Computed values

- InGaZnO4 (space group R3m), neutral O vacancy (next to 1 Ga and 3 In), 28-atom cell: DFT (PBE) calculated largest gap near E_F 0.531 eV, calculated electronic gap between occupied and empty levels 0.531 eV; vs experiment: undoped InGaZnO4 (R-3m): band gap = 3.5 eV (single crystal)
- chalcopyrite CuGaSe2 (space group I-42d), Ge substituting for Ga, 1 in 8: DFT (PBEsol) a-axis length 5.607 Å, unit-cell parameter c 11.16 Å, doped-site bond distance d_avg, averaged over the 4 nearest neighbours 2.546 Å, change in cell volume per atom 0.965 %
- rock-salt ZrN (space group Fm3̄m), (001) surface, thickness t = 20.5 Å: DFT (PBE) DOS near E_F (about ±0.2 eV) 0.348 states/eV per atom
- ordered ScTa₀.₅Nb₀.₅O₄ (space group P2): DFT (PBEsol) (remark: doubtful) hole effective mass m_h* harmonically averaged over directions 2.748 m_e
- LuThAl₆ (space group P6̄m2), neutral boron interstitial (Bᵢ), supercell of 24 atoms: optB88-vdW DOS near E_F (about ±0.4 eV) 0.410 states/eV per atom
- CoP₂ (space group P2₁/c), (010) surface, thickness t = 11.1 Å: r²SCAN+rVV10 IP 5.39 eV
- scotlandite (PbSO₃), (010) surface, thickness t = 8.1 Å: DFT (r2SCAN) mean distance to the closest neighbouring atom 1.728 Å, z_max − z_min of the slab's atomic positions 7.582 Å, minimum nearest-neighbour distance 1.507 Å
- ordered Hf₀.₈Zr₀.₂S₂ (space group C2/m), nanosheet, 1 ML: r²SCAN+rVV10 IP 6.69 eV
- ordered Ga₀.₈Al₀.₂Sb (space group R3m), (112̄0) surface, thickness t = 6.6 Å: PET-OMat-S+D3(BJ) (machine-learned potential) surface energy γ 0.69 J m⁻²
- Ga₂AlAsSb₂ (space group Imm2), (100) surface, thickness t = 6.4 Å: HSE06@PBE calculated bandgap energy 0.60 eV
- Ta3CrTe4Se4, sheet: DFT (PBE) (remark: not the ground state; doubtful: it includes the strain energy of another functional's geometry) ΔE_mix vs. isostructural 2D Ta₃CrSe₈ and 2D Ta₃CrTe₈ 9.895 meV/atom
- AlVC2 (space group P3m1), Ti substituting for V (4-fold site), 1 in 8: DFT (PBEsol) DOS near E_F (about ±0.4 eV) 0.316 states/eV per atom
- WC-type NbN, (112̄0) surface, thickness t = 7.3 Å: PET-MAD-S 1.6 (machine-learned potential) surface energy γ 3.32 J m⁻²
- RuRhCo₂ (space group P4/mmm): DFT (PBE) (remark: without LO-TO splitting) maximum zone-center phonon frequency (no LO-TO splitting) 250 1/cm
- Zr₂Au (space group I4/mmm): DFT (r2SCAN) DOS near E_F (about ±0.2 eV) 0.447 states/eV per atom, mean Fermi velocity ⟨v_F⟩ 4.499 10⁵ m/s
- Ta, (111)-oriented film, thickness ~13 Å, Au replacing the outermost Ta atoms: DFT (PBEsol) DOS near E_F (about ±0.2 eV) 1.188 states/eV per atom
- B2 TiOs (space group Pm3̄m), (110) surface, thickness t = 6.5 Å: DFT (PBEsol) calculated bandgap energy 0.00 eV; vs experiment: bulk TiOs (B2, Pm-3m): band gap = 0 eV (a metal, no gap)
- ordered Sn₀.₂₅Si₀.₂₅Ge₀.₅ (space group P3m1), (112̄0) surface, 4.1 Å thick hydrogen-passivated film: DFT (PBEsol) conduction band minimum below the vacuum level 2.92 eV
- FeCo₃ (space group Pm3̄m): DFT (r2SCAN) magnetic moment per atom 2.03 Bohr magnetons per atom
- LaPd₂Ge₂ (space group I4/mmm), gallium at the germanium position (Ga_Ge), 25% Ga doping: DFT (r2SCAN) DOS near E_F (about ±0.4 eV) 0.585 states/eV per atom
- ordered Sn₀.₈Ge₀.₂S₀.₆Te₀.₄ (space group R3m): DFT (PBEsol) lowest zone-center optical phonon frequency (negative if imaginary) 34.22 1/cm
- Ga₇P₄Sb₃ (space group R3): PET-OMAD-S (machine-learned potential) bulk modulus B_0 64 GPa
- Ge₂SiN₄ (space group I4̄2d), aluminum at the germanium position (Al_Ge), 1 of 8 replaced: DFT (PBEsol) calculated largest gap near E_F 2.549 eV, calculated electronic gap between occupied and empty levels 0.000 eV
- LaOI (space group P4/nmm), nanosheet, 1 ML: hybrid DFT (HSE06) calculated direct band gap 4.830 eV; vs experiment: bulk LaOI (P4/nmm): band gap = 4.82 eV (powder, diffuse reflectance)